MnRh₂WO₈ in Cmmm, No. 65 by revTPSS => magnetization M 0.3 μ_B/atom
Cu3Au-type Pt₃In, -0.8% uniaxial strain along [110] by PBEsol => average volume per atom 16 Å3/atom; vs experiment: unstrained Pt3In (Pm-3m): volume = 15.86 Å³/atom (diffraction)
BaScAuTe3 in Cmcm by PBEsol => G_VRH 19.97 GPa, Hill-averaged Young's modulus 52.03 GPa, isotropic Poisson ratio (VRH) 0.303, polycrystalline longitudinal elastic wave velocity v_l 3.119 km s⁻¹, aggregate shear-wave velocity V_S 1.659 km s⁻¹
HfTa₂NiSi₄ in Pmm2, No. 25, at 3 GPa by HSE12s => calculated VBM–CBM gap 0.0 eV